According to rev-vdW-DF2, Sn2Hf2S7Te (Cm) (pressurized to 2 GPa) has an average volume per atom of 23.5 A^3/atom. At the MACE-MPA-0 (machine-learned potential) level, CuRuTaTi (F-43m) (pressurized to 6 GPa) shows an average volume per atom of 14.7 A^3/atom. According to MACE-MPA-0 (machine-learned potential), ScBiO3 (Cc) has an average volume per atom of 14.3 A^3/atom. As measured, ScBiO3 (C2) has a volume of 13.73 Å³/atom (diffraction). According to DFT-PBEsol, SnPbOBr2 (Immm) has an average volume per atom of 25.2 A^3/atom.